PbHfCl6 (R-3) by HSE06 => theoretical electronic band gap 4.27 eV
NaHoF4 (P4/nbm) by r2SCAN0 => theoretical density 5.72 g/cm^3, ΔE vs. competing phases 21 meV/atom
Ba2HgGe (Fm-3m) by r2SCAN+rVV10 => theoretical density 6.80 g/cm^3, cohesive energy (E_coh) 2.97 eV/atom, electronic density of states at the Fermi level N(EF) 0.047 per eV per atom
LiAgCl2 (R-3m) by HSE06 => theoretical electronic band gap 4.11 eV
LaCuZnP2 (P3m1) by r2SCAN => modulus of rigidity 40 GPa, Young modulus 105 GPa
Mg4Ti2O5N (P-3m1) by r2SCAN, for the best-conducting or the mean polarisation => lowest plasmon energy for the most conductive or the average polarisation 2.64 eV
Ca2ScN2 (P-3m1), spin-orbit: if heavy by r2SCAN => electron-phonon resistivity at 300 K along the direction of highest conductivity 4.13 μΩ cm, resistivity anisotropy ρ_max/ρ_min 102.84, phonon-limited resistivity at 77 K from the Ziman formula (r2SCAN, including any spin-orbit correction) 0.44 μΩ cm, relative increase in electron-phonon resistivity with temperature at 300 K in r²SCAN (spin-orbit correction included, if any) 0.435 % per K, τ_Drude (300 K, r2SCAN, SOC-corrected where applicable) 122.4 fs, plasma energy ħω_p calculated with r2SCAN, including any SOC shift 2.55 eV
spinel cadmium aluminate, wavelength: 213, thickness: 1000, diameter: 30, bias: 2, gap: G0W0, bands: semilocal by G0W0 from r2SCAN, with r2SCAN's spin-orbit correction => theoretical absorber energy bandgap (Eg) in the photodiode 5.45 eV
Ba2Sr2AsPH2 (P21/m) by DD-RSH-CAM with spin-orbit coupling => theoretical DD-RSH-CAM Eg(min. direct) − Eg(fundamental) 0.07 eV
Cu3Ga2VO6 (P63/mcm) by harmonic phonons (r2SCAN+U, with PBEsol+U's Born charges) => minimum Γ-point optical phonon frequency using r2SCAN with a Hubbard U correction (imaginary modes negative) 49 cm-1, highest zone-centre mode frequency from r²SCAN+U, neglecting LO–TO splitting 755 cm-1, r2SCAN+U frequency of the lowest cell-doubling zone-boundary phonon (imaginary modes listed as negative) 29 cm-1, r2SCAN+U most negative phonon frequency (0 if no imaginary modes) 0 cm-1, maximum phonon frequency (r2SCAN+U) 755 cm-1, r²SCAN+U mean phonon frequency ⟨ω⟩ 346 cm-1
Hf3(BO3)4 (I-43d) by HSE06 => theoretical lowest direct bandgap 6.76 eV
HfIrSn (F-43m), (111) surface by r2SCAN => surface energy σ 1.59 J m⁻²
HfTe (P4/nmm), spin-orbit: if heavy by Eliashberg theory (on r2SCAN's linear response, with PBEsol's spin-orbit correction) => coherence length ξ of the defect-free superconductor from r2SCAN, with any correction for spin-orbit interaction 581 nm, λep⟨(ħω)²⟩ in r²SCAN, including any correction for spin–orbit coupling 70 meV²
PtS2 (P63mc) by G0W0 from r2SCAN, with spin-orbit coupling where it matters, averaged at 300 K, over all directions => average electron effective mass me* from G0W0 0.39 m_0
NdTa7O19 (P1) by HSE06 => V/N 13.4 Å^3/atom [experiment: NdTa7O19 (P-6c2): volume = 12.38 Å³/atom (diffraction)]
tungstic oxide (P21/c) by r2SCAN => theoretical density 7.13 g/cm^3, ΔE vs. competing phases -47 meV/atom, cohesive energy (E_coh) 6.43 eV/atom [experiment: WO3 (triclinic, P-1): density = 7.16 g/cm³, cohesive energy = 6.3084 eV per atom (0 K)]
rhombohedral Bi2Te3 (R-3m) by r2SCAN+rVV10 => κph,a (300 K, r2SCAN BTE) 2.20 W/mK, lattice contribution to the thermal conductivity along b at 300 K (Boltzmann transport, r2SCAN meta-GGA) 2.20 W/mK, c-axis κ_lat at 300 K from first-principles Boltzmann transport (r²SCAN) 0.74 W/mK, Λ50 at 300 K (phonon BTE, r2SCAN) 23.4 nm, isotope-pure κph at T = 300 K, averaged over directions (BTE, r2SCAN) 1.73 W/mK, relative weight of four-phonon processes in the scattering of heat-conducting phonons at 300 K (r2SCAN Boltzmann transport) 8.9 % [experiment: thermal conductivity = 1.45 W/(m K) (single crystal, in the basal plane), thermal conductivity = 1.01 W/(m K) (single crystal, along c, lattice part)]
HgMoAsPSe2 (P3m1) by r2SCAN+rVV10 => compression modulus 39 GPa
M'-erbium tantalate, temperature: 300 by Boltzmann equation in r2SCAN => average κL (r2SCAN, 300 K) 6.5 W/mK, κ_lat along the lowest-conductivity axis (T = 300 K, BTE, r²SCAN) 4.45 W/mK, lattice thermal conductivity anisotropy ratio κ_max/κ_min at 300 K (BTE, r2SCAN) 1.88, mean relative phonon linewidth at 300 K (BTE, r2SCAN) 2.00 %, Wigner coherence term as a fraction of the total lattice thermal conductivity at 300 K (r2SCAN, Boltzmann transport) 4.94 %
TiTaN2 (P63/mmc) by r2SCAN, with independent particles => k_film(193 nm) 1.83, 193 nm refractive index (RI) of the film 2.49, thickness giving an optical density (OD) of 3 at a wavelength of 193 nm 56 nm
CoTiTa2O8 (Cmmm) by r2SCAN+U => lowest optical phonon frequency at Γ 34 cm-1
Cs4Rb4Po (I4/m), (100) slab by r2SCAN => surface energy σ 0.08 J m⁻²
Au4WO5 (I4), temperature: 600, bands: hse06, carriers: holes, doping: 19 by AMSET without the carriers' screening of phonons (r2SCAN's bands fitted to HSE06's, with spin-orbit coupling) => AMSET-predicted Seebeck coefficient α at nh = 10¹⁹ cm⁻³ and T = 600 K 415 μV/K, p-type PF_max (AMSET, 600 K) 5.4 μW/(cm K²), AMSET best-axis power factor S²σ at optimal hole doping at 600 K 7.0 μW/(cm K²), p-type power factor anisotropy at 600 K (AMSET, best-axis peak over worst-axis value at the same doping) 1.6, maximum p-type thermoelectric figure of merit at 600 K (assumed κL) 0.28
CuAl2Si2As5 (C2), (103) surface by r2SCAN => surface energy σ 0.78 J m⁻²
KBaCu2Sb2 (P21/c) by r2SCAN+rVV10 => modulus of rigidity 25 GPa, Young modulus 63 GPa
sodium perrhenate (P-1) by r2SCANh => high-frequency dielectric constant 2.30, lowest optical phonon frequency at Γ 23 cm-1, highest Γ-point phonon frequency including LO–TO splitting 1045 cm-1
VN (I4/mmm) by r2SCAN => V/N 8.9 Å^3/atom [experiment: VN (Fm-3m): volume = 8.82 Å³/atom (293 K, diffraction)]
Sn13Te10S3 (R3) by HSE06 => theoretical electronic band gap 0.40 eV
LiAlAs2 (Pca21) by r2SCANh => theoretical electronic band gap 2.02 eV
Sc2ZnGa8 (P4/mmm) by r2SCAN => total magnetic moment per atom 0.00 μB/atom
Pd4ZnAl3 (I4/mmm) by r2SCAN => V/N 14.1 Å^3/atom
Pd12P2H5 (Pmm2) by r2SCAN => theoretical density 10.01 g/cm^3, ΔE vs. competing phases 25 meV/atom, electronic density of states at the Fermi level N(EF) 0.31 per eV per atom